{"formula": "NbSiC2", "case": "(11-20) film, about 8 Å thick, with Ti for the outermost Nb", "xc": "optB88-vdW", "work function [eV]": 4.0}
{"formula": "LuSbZr(100) slab", "sg": "I4/mmm, No. 139", "case": "6.4 Å thick film", "xc": "GGA-PBE", "work function [eV]": 3.6}
{"formula": "Pt3V(111) slab", "sg": "Pm-3m, No. 221", "case": "6.8 Å thick film", "xc": "r²SCAN", "remark": "doubtful", "work function [eV]": 5.2}
{"formula": "OsSbS", "sg": "P21/c", "case": "(001) surface, 8.7 Å film", "xc": "GGA-PBE", "work function [eV]": 4.6}
{"formula": "zinc blende gallium bismuthide(110) slab", "sg": "F-43m, No. 216", "case": "13.4 Å thick film", "xc": "GGA-PBEsol", "work function [eV]": 4.1}
{"formula": "body-centered cubic tantalum(001) slab", "case": "6.6 Å thick film", "xc": "GGA-PBEsol", "work function [eV]": 3.9, "expt.": "work function = 4.15 eV (single crystal, (001) face)"}
{"formula": "CuAl3", "sg": "C2/m", "case": "(010) surface, 5.6 Å film", "xc": "GGA-PBEsol", "work function [eV]": 4.4}
{"formula": "tantalum disulfide (TaS2)", "sg": "R-3m, No. 166", "case": "two-dimensional crystal, layer number N = 1", "xc": "PBE+D3(BJ)", "work function [eV]": 5.0, "expt.": "TaS2 (P63/mmc): work function = 5.6 eV"}
{"formula": "B8CrMn(100) slab", "sg": "C2/m, No. 12", "case": "10.8 Å thick film", "xc": "GGA-PBE", "work function [eV]": 5.3}
{"formula": "Nb2PdS6", "case": "two-dimensional crystal", "xc": "PW91", "work function [eV]": 5.6}
{"formula": "NaBi3", "sg": "P63/mmc", "case": "(0001) surface, 8.4 Å film", "xc": "GGA-PBEsol", "work function [eV]": 3.7}
{"formula": "gallium-I(001) slab", "case": "11.6 Å thick film", "xc": "rSCAN", "work function [eV]": 4.3, "expt.": "Ga (Cmce): work function = 4.2 eV"}
{"formula": "antimony telluride (Sb2Te3)", "case": "neutral Sb-on-Te antisite (3-fold site) in a sheet, 35-atom supercell", "xc": "GGA-PBE", "remark": "doubtful", "work function [eV]": 5.0}
{"formula": "B27 titanium monosilicide(001) slab", "case": "7.5 Å thick film", "xc": "GGA-PBEsol", "work function [eV]": 4.1}
{"formula": "tungsten diphosphide (WP2)", "sg": "Cmc2_1, No. 36", "case": "(010) facet, 16.8 Å thick film", "xc": "RPBE", "work function [eV]": 4.9}
{"formula": "Ag2CuSn(100) slab", "sg": "Pmn2_1, No. 31", "case": "9.2 Å thick film", "xc": "r²SCAN", "work function [eV]": 4.5}
{"formula": "CuS2", "sg": "Pa-3", "case": "(001) surface, 11.6 Å film", "xc": "r2SCAN+D4", "work function [eV]": 5.3}
{"formula": "CSi7", "sg": "Cm", "case": "(010) surface, 5.4 Å film", "xc": "WC", "work function [eV]": 5.0}
{"formula": "RhAuPb4", "sg": "I422", "case": "(100) surface, 13.9 Å film", "xc": "GGA-PBEsol", "work function [eV]": 3.8}
{"formula": "hexagonal molybdenum phosphide(11-20) slab", "case": "4.9 Å thick film", "xc": "GGA-PBE", "work function [eV]": 4.7}
{"formula": "CsCl-type GaIr(110) slab", "case": "8.7 Å thick film", "xc": "r²SCAN", "work function [eV]": 5.2}
{"formula": "gallium(II) sulfide (GaS)", "case": "As replacing S in a sheet, 25% As-doped, at an in-plane biaxial strain of +1.2%", "xc": "HSE03", "work function [eV]": 5.9}
{"formula": "Ge2MoSi2W(100) slab", "sg": "C2/m, No. 12", "case": "4.0 Å thick film", "xc": "WC", "work function [eV]": 4.5}
{"formula": "lanthanum tritelluride (LaTe3)", "sg": "Cmcm, No. 63", "case": "two-dimensional crystal, layer number N = 1", "xc": "PBE+D3(BJ)", "work function [eV]": 4.9, "expt.": "LaTe3 (Cmcm): work function = 4.7 eV (film, 20 nm, (010) face, Kelvin probe force microscopy immediately after exfoliation)"}
{"formula": "HfN2Zr(110) slab", "sg": "P4/mmm, No. 123", "case": "6.9 Å thick film", "xc": "GGA-PBE", "work function [eV]": 2.3}
{"formula": "Co2GeSi(100) slab", "sg": "P2_1, No. 4", "case": "4.5 Å thick film", "xc": "GGA-PBEsol", "work function [eV]": 4.6}
{"formula": "niobium diselenide (NbSe2)", "sg": "P6_3/mmc, No. 194", "case": "two-dimensional crystal, 2 ML", "xc": "GGA-PBE", "work function [eV]": 5.6, "expt.": "NbSe2 (P63/mmc): work function = 5.9 eV"}
{"formula": "MgAl", "sg": "R-3m", "case": "(10-10) surface, 8.8 Å film", "xc": "GGA-PBEsol", "work function [eV]": 3.8}
{"formula": "B2 CoFe(110) slab", "sg": "Pm-3m, No. 221", "case": "15.8 Å thick film", "xc": "GGA-PBEsol", "work function [eV]": 5.0}
{"formula": "NiZr", "case": "(001)-oriented slab, ~8 Å thick, outermost Ni replaced by Pt", "xc": "revPBE", "work function [eV]": 4.1}
{"formula": "N3V2Zr(10-10) slab", "sg": "P-3m1, No. 164", "case": "7.8 Å thick film", "xc": "GGA-PBEsol", "work function [eV]": 4.4}
{"formula": "NbS2Se2W", "sg": "Cm, No. 8", "case": "two-dimensional crystal, 4 ML", "xc": "DFT-LDA", "remark": "doubtful", "work function [eV]": 5.7}